First-principles data

According to HSE06, bismuthinite (Bi2S3) in Pnma has a theoretical minimum direct energy gap of 2.00 eV. As measured, Bi2S3 (Pnma) has a smallest direct gap of 1.7 eV (electrodeposited film).
At the HSE06 level, HgAsP in P4_12_12, No. 92 shows a theoretical minimum direct energy gap of 1.03 eV.
At the HSE06 level, Bi2ZrO4F2 in P2_1/c, No. 14 shows a theoretical minimum direct energy gap of 4.42 eV, a density ρ of 7.89 g/cm^3 and an energy relative to competing phases of 32 meV/atom.
According to HSEsol, Ca3LaSb3 in P2_13, No. 198 has a theoretical minimum direct energy gap of 1.24 eV, a theoretical SOC-corrected band gap of 0.97 eV, a density ρ of 4.86 g/cm^3 and an energy relative to competing phases of -17 meV/atom.
At the HSEsol level, NiAs-type magnesium telluride in P6_3/mmc, No. 194 shows a theoretical minimum direct energy gap of 2.85 eV, a theoretical SOC-corrected band gap of 1.23 eV, a density ρ of 4.93 g/cm^3 and an energy relative to competing phases of 10 meV/atom. In experiments on MgTe (F-43m), the band gap is 3.5 eV (quoted in the Experimental column of Table 1). In experiments on MgTe (wurtzite, P63mc), the density is 3.85 g/cm³.
At the HSE06 level, MgHg2CdS4 in I-42m, No. 121 shows a theoretical minimum direct energy gap of 1.73 eV.
According to HSE06, TlYTe4 in I4/mcm, No. 140 has a theoretical minimum direct energy gap of 1.67 eV.
According to HSE06, MgTiN2 in I-42d, No. 122 has a theoretical minimum direct energy gap of 3.84 eV.
At the HSE06 level, Li5Si2B12 in Amm2, No. 38 shows a theoretical minimum direct energy gap of 0.33 eV.
According to HSE06, Be2GeSiN4 in I-4, No. 82 has a theoretical minimum direct energy gap of 4.83 eV, a theoretical SOC-corrected band gap of 4.70 eV, a density ρ of 4.17 g/cm^3 and an energy relative to competing phases of 8 meV/atom.
According to HSE06, BAsO3 in P2_13, No. 198 has a theoretical minimum direct energy gap of 6.38 eV.
At the HSE06 level, Ga4SnO8 in C2/m, No. 12 shows a theoretical minimum direct energy gap of 4.08 eV.
According to HSE06, Ca2Pt3O8 in R-3m has a theoretical minimum direct energy gap of 3.15 eV, a theoretical SOC-corrected band gap of 3.03 eV, a density ρ of 7.74 g/cm^3 and an energy relative to competing phases of -52 meV/atom.
According to HSE06, 2H-carborundum in P6_3mc, No. 186 has a theoretical minimum direct energy gap of 5.06 eV, a density ρ of 3.24 g/cm^3 and an energy relative to competing phases of -273 meV/atom. In the lab, SiC (P63mc) shows a density of 3.2 g/cm³ (2H wurtzite, single crystal, X-ray density, X-ray diffraction). In the lab, SiC (cubic, F-43m) shows a smallest direct gap of 6.0 eV (300 K).
At the r²SCAN+U level, lutetium nickelate perovskite in P2_1/c, No. 14 shows a theoretical minimum direct energy gap of 0.56 eV.
According to HSEsol, KAuS in Ccc2, No. 37 has a theoretical minimum direct energy gap of 3.10 eV, a density ρ of 5.30 g/cm^3 and an energy relative to competing phases of 41 meV/atom.